Simulation summary

We ran HSE06 hybrid DFT on inverse Heusler Fe$_2$CoSi in F-43m, #216 and found that its magnetic moment is 1.64 μB/atom. Measurements on it find a saturation moment per atom of 1.248 μB (inverse Heusler Xa (Hg2CuTi type)).
When PuIn2 in Cmmm is calculated with HISS (remark: not the ground state), the magnetic moment is 0.00 μB/atom.
We ran DFT-LDA on MnFeCo2Ge2 in Pmc21 and found that its magnetic moment is 0.96 μB/atom.
We ran AM05 on Fe$_3$Si$_2$ in R-3m, #166 and found that its magnetic moment is 0.89 μB/atom.
We ran SCAN on Mn$_3$CoNi$_4$ in P4/mmm, #123 and found that its magnetic moment is 1.82 μB/atom.
When RhCoAl in Fmmm is calculated with OFR2, the magnetic moment is 0.62 μB/atom.
We ran GAM on FeGa in Pm-3m and found that its magnetic moment is 1.12 μB/atom.
We ran r2SCAN meta-GGA on Pu$_3$Sn in P4mm, #99 and found that its magnetic moment is 0.00 μB/atom.